Calculated properties

SnSiO4 [R-3m]
functional: rigid-ion Morse (force field)
lowest optical phonon frequency at Γ (imaginary shown as negative): 13.39 1/cm

AlBAs2 [R3m, No. 160]
functional: r²SCAN+D4
atomic volume: 18 Å³/atom

B2 CoAl [Pm-3m]
functional: DFT-LDA
atomic volume: 11 Å³/atom

cubic SrTiO3 [Pm-3m, No. 221], +1.5% axial strain in the [001] direction
functional: DFT (PBE)
atomic volume: 12 Å³/atom
lab value: unstrained SrTiO3 (Pm-3m): volume = 11.91 Å³/atom (diffraction)